According to GW (G₀W₀@PBE), Ti2GeO6 (C222) has a calculated direct gap Eg,dir of 6.127 eV. According to PBE, NbP (P63/mmc) (remark: without LO-TO splitting) has a highest Γ-point phonon frequency of 382 cm⁻¹. Experiment gives NbP (I41md) a highest zone-centre phonon of 391 cm⁻¹ (single crystal, Raman at room temperature). According to PBEsol, V2W2CN3 (Pmm2) has a density of electronic states g(E) within roughly 0.2 eV on either side of the Fermi level of 0.291 states/eV per atom. According to PBEsol, PbSi4Ge5 (Imm2) has a volume per atom of 23 Å³/atom.